Simulation summary

formula & space group & method & remark & result & experimental value \\
\hline
Cu$_7$KS$_4$ & P1 & DFT (r2SCAN) & - & hole effective mass at 15 degrees from the crystallographic a direction 0.73 m0; hole mass along an axis tilted 18° from [11$\bar{1}$] 0.94 m0; hole mass along an axis tilted 18° from [1$\bar{1}$$\bar{1}$] 5.2 m0 & - \\
CuRhTi & Pnma & DFT (r2SCAN) & - & titanium electric field gradient (V$_{zz}$) 0.77 ×10²¹ V/m²; asymmetry parameter of the electric field gradient at Ti 0.45; absolute value of the nuclear quadrupole coupling constant of titanium 4.63 MHz; max. NQR freq. (Ti) 0.970 MHz; rhodium electric field gradient (V$_{zz}$) 4.65 ×10²¹ V/m²; asymmetry parameter of the electric field gradient at Rh 0.08 & - \\
Ru$_3$Sc$_2$Sn & Cmmm & DFT (r2SCAN) & - & Sn 5p orbital occupancy per atom 2.7; occupied Sn 5p band center relative to the Fermi level -3.61 eV & - \\
BaAu9In2 & R-3m & DFT (r2SCAN) & - & Ba 5p orbital occupancy per atom 6.0; occupied Ba 5p band center relative to the Fermi level -13.84 eV; Au 5d orbital occupancy per atom 9.7; occupied Au 5d band center relative to the Fermi level -4.57 eV; In 5s orbital occupancy per atom 1.5; occupied In 5s band center relative to the Fermi level -4.71 eV & - \\
C$_{16}$H$_{14}$MnN$_8$ & P2$_1$/c & r2SCAN+rVV10 & - & Mn 3d orbital occupancy per atom 5.2; centroid of the occupied Mn 3d PDOS (E$_{VBM}$ = 0) -1.95 eV; C 2p orbital occupancy per atom 2.5; centroid of the occupied C 2p PDOS (E$_{VBM}$ = 0) -5.79 eV; N 2p orbital occupancy per atom 3.4; centroid of the occupied N 2p PDOS (E$_{VBM}$ = 0) -4.77 eV & - \\
C$_8$H$_{11}$Cl$_2$N$_3$O$_4$ & P$\bar{1}$ & r2SCAN+rVV10 & - & m$_e$* (17° from [001]) 1.5 m0; conduction-band effective mass 17° off the bc-plane normal 2.3 m0; effective electron mass at 5° to the b* axis 36 m0 & - \\
Ta3AsS3 & P63/m & DFT (r2SCAN) & - & cell volume per atom 19.9 A^3/atom & - \\
BaMgMnTe3 & Cmcm & r2SCAN+rVV10 shifted to the HSE06 gap & - & refractive index in the long-wavelength limit 2.67; electronic part of the relative permittivity (ε$_{el}$) 7.12; 589 nm refractive index 2.97; long-wavelength birefringence 0.078; optical birefringence at 589 nm 0.140; absorption threshold for vertical transitions at α = 1 μm⁻¹ 2.45 eV & - \\
Ti4SiC2 & Cmcm & DFT (r2SCAN) & - & 400–700 nm absorption cross section per volume of a sphere in water in the small-particle limit 12 μm²/μm³; 700–1350 nm absorption cross section per volume of a sphere in water in the small-particle limit 6.4 μm²/μm³ & - \\
Al$_3$Nb$_2$Ni & P6$_3$/mmc & DFT (r2SCAN) & - & formation energy from the elements -0.58 eV atom⁻¹ & - \\
As$_2$GaRb$_2$ & P2$_1$/c & r2SCAN+rVV10 & - & cell volume per atom 33.6 A^3/atom & volume = 34.19 Å³/atom (diffraction) \\
LaNd$_3$O$_6$ & R$\bar{3}$ & DFT (r2SCAN) & 4f levels left out & calculated smallest direct gap 4.05 eV & - \\
Au$_2$BiPd & Pmmn & DFT (r2SCAN) & metallic, and in good metals electrons carry most of the heat & K/μ 5.19; longitudinal speed of sound 3.03 km/s; transverse speed of sound 1.19 km/s; Debye-averaged speed of sound 1.35 km/s; θ$_{Debye}$ 148 K; glass limit of κ$_{lat}$ 0.41 W/(m K) & - \\
HfMgPd$_4$Zn$_2$ & P4/mmm & DFT (r2SCAN) & - & compression modulus 145 GPa & - \\
GaMgNiSc & F$\bar{4}$3m & DFT (r2SCAN) & - & stiffness coefficient c$_{11}$ 119 GPa; stiffness coefficient c$_{12}$ 77.1 GPa; stiffness coefficient c$_{44}$ 69.1 GPa & - \\
La$_2$ScZn & Imm2 & DFT (r2SCAN) & - & rigidity modulus 24.6 GPa; modulus of elasticity 61.2 GPa; Poisson's ratio 0.24; mass density 5.69 g/cm³; B 39.3 GPa; universal elastic anisotropy index 0.35 & - \\